{"compound": "GeBiSbTe4", "space_group": "P2", "system": "-2.4% biaxial strain in the (001) plane", "method": "SevenNet-l3i5 (machine-learned potential)", "cell volume per atom [Å3/atom]": 33.2}
{"compound": "Sn3Ge3Si2", "space_group": "#25", "method": "DFT (r2SCAN)", "theoretical electronic band gap [eV]": 0.00}
{"compound": "Cu2FeSnSe4", "space_group": "#42", "system": "-1.6% biaxial strain parallel to (100)", "method": "MACE-MPA-0 (machine-learned potential)", "cell volume per atom [Å3/atom]": 23.2}
{"compound": "NiAs-type MoN", "space_group": "#194", "system": "-2.4% equibiaxial strain in (10-10), other strain components zero", "method": "DFT (PBEsol)", "remark": "doubtful", "energy relative to the unstrained structure [meV atom⁻¹]": 36.70}
{"compound": "Fe2CoNi", "space_group": "P4/mmm", "method": "DFT (r2SCAN)", "magnetization M [μ_B/atom]": 1.96}
{"compound": "Nb2S2SeTe", "space_group": "#156", "method": "rev-vdW-DF2", "E_f [eV per atom]": -0.92}
{"compound": "CoAgAl2", "space_group": "P4/mmm", "system": "-1.2% biaxial strain in the (001) plane", "method": "PET-OMat-S (machine-learned potential)", "cell volume per atom [Å3/atom]": 14.1}
{"compound": "TaNbCN", "space_group": "#6", "system": "ε_[100] = +3%, uniaxial", "method": "WC", "density of states within about 0.2 eV of the Fermi energy [states/eV per atom]": 0.554}
{"compound": "Ge3P4", "space_group": "#176", "method": "DFT (PBE)", "Hill shear modulus [GPa]": 17.82, "Hill-averaged Young's modulus [GPa]": 47.65, "elastic stiffness constant C11 [GPa]": 69.73, "elastic stiffness constant C12 [GPa]": 36.72, "elastic stiffness constant C13 [GPa]": 33.51, "elastic stiffness constant C33 [GPa]": 95.18}
{"compound": "In2GaAlO6", "space_group": "#146", "method": "DFT (r2SCAN)", "cell volume per atom [Å3/atom]": 10.6}
{"compound": "Ta3N5", "space_group": "#44", "system": "+3% biaxial strain parallel to (001)", "method": "DFT-LDA", "hole effective mass (harmonic mean over directions) [m0]": 1.271, "energy relative to the unstrained structure [meV atom⁻¹]": 32.91, "average in-plane stress (σ_xx + σ_yy)/2 (tensile > 0) [GPa]": 15.08}
{"compound": "Ti4CoNi3Si4", "space_group": "#6", "method": "r2SCAN+rVV10", "density of states within about 0.4 eV of the Fermi energy [states/eV per atom]": 0.603}
{"compound": "AuTlSe2", "space_group": "#119", "method": "DFT-LDA", "theoretical electronic band gap [eV]": 0.00}
{"compound": "LaBiAl2O6", "space_group": "P4/mmm", "method": "DFT (PBE)", "E_f [eV per atom]": -2.62}
{"compound": "Hf2SnGeO8", "space_group": "#65", "system": "+1% biaxial strain parallel to (001)", "method": "DFT (PBEsol)", "hole effective mass (harmonic mean over directions) [m0]": 1.764, "energy relative to the unstrained structure [meV atom⁻¹]": 2.364, "average in-plane stress (σ_xx + σ_yy)/2 (tensile > 0) [GPa]": 3.564}
{"compound": "ZrSi3C4", "space_group": "R3m", "method": "GFN1-xTB (tight binding)", "conduction-band effective mass [m0]": 4.27}
{"compound": "HfTi3Si8", "space_group": "#21", "system": "+2% biaxial strain parallel to (001)", "method": "DFT (PBEsol)", "remark": "doubtful", "energy relative to the unstrained structure [meV atom⁻¹]": 12.16}
{"compound": "Fe3NiCr8O16", "space_group": "P1", "method": "PBE+U", "lattice parameter a [Å]": 6.034, "b lattice parameter [Å]": 6.059, "cell parameter along the c axis [Å]": 8.467}
{"compound": "Sc2ZnSnO6", "space_group": "#187", "method": "DFT (PBEsol)", "mass per unit volume [g/cm³]": 5.132, "mean nearest-neighbour distance [Å]": 2.009, "lattice parameter a [Å]": 3.482, "cell parameter along the c axis [Å]": 11.40, "average nearest-neighbor distance at the 2-coordinate Sn site [Å]": 1.960}
{"compound": "CsPbI2Br", "space_group": "Pmmm", "system": "started as P21/m", "method": "PBE0@PBE", "theoretical electronic band gap [eV]": 3.52}
{"compound": "Sc7AlN8", "space_group": "#12", "method": "DFT (r2SCAN)", "remark": "doubtful: it includes the strain energy of another functional's geometry", "E_f [eV per atom]": -2.05}
{"compound": "In2BPAs2", "space_group": "#119", "method": "PET-OMat-S+D3(BJ) (machine-learned potential)", "cell volume per atom [Å3/atom]": 22.0}
{"compound": "NiPS3", "space_group": "#12", "system": "+1% equibiaxial strain in (001), other strain components zero", "method": "r2SCAN+rVV10", "remark": "doubtful", "conduction-band effective mass [m0]": 1.81}
{"compound": "TaMoN2", "space_group": "#25", "method": "DFT (PBE)", "remark": "without LO-TO splitting", "maximum zone-center phonon frequency (no LO-TO splitting) [cm-1]": 600}
{"compound": "Ru3PtNi8", "space_group": "#12", "method": "DFT (PBE)", "theoretical electronic band gap [eV]": 0.00}
{"compound": "LiNO2", "space_group": "Imm2", "method": "DFT (PBEsol)", "remark": "without LO-TO splitting", "maximum zone-center phonon frequency (no LO-TO splitting) [cm-1]": 1359}
{"compound": "Nb2TaRe", "space_group": "#10", "system": "in the Nb2VRe lattice", "method": "BLYP", "density of states within about 0.2 eV of the Fermi energy [states/eV per atom]": 0.578, "mean Fermi velocity ⟨v_F⟩ [10⁵ m/s]": 6.627}
{"compound": "InYAl2N4", "space_group": "P-42m", "method": "PET-OMat-S (machine-learned potential)", "E_f [eV per atom]": -0.96}
{"compound": "delafossite AuAlO2", "space_group": "#166", "method": "SevenNet-0 (machine-learned potential)", "Hill shear modulus [GPa]": 57.28, "Hill-averaged Young's modulus [GPa]": 155.2, "elastic stiffness constant C11 [GPa]": 255.3, "elastic stiffness constant C12 [GPa]": 93.44, "elastic stiffness constant C13 [GPa]": 126.7, "elastic stiffness constant C33 [GPa]": 475.3}
{"compound": "InN", "measured": "InN (F-43m): highest zone-centre phonon 457 cm⁻¹ (film, Raman scattering)", "method": "PET-MAD-S 1.6 (machine-learned potential)", "remark": "without LO-TO splitting", "maximum zone-center phonon frequency (no LO-TO splitting) [cm-1]": 571}
{"compound": "HfZrCl8", "space_group": "#3", "system": "+1% biaxial strain parallel to (100)", "method": "DFT-LDA", "remark": "doubtful", "hole effective mass (harmonic mean over directions) [m0]": 1.905}
{"compound": "cubic antiperovskite Ni3ZnN", "system": "in the Mn3ZnN lattice", "method": "BLYP", "remark": "without LO-TO splitting", "maximum zone-center phonon frequency (no LO-TO splitting) [cm-1]": 435}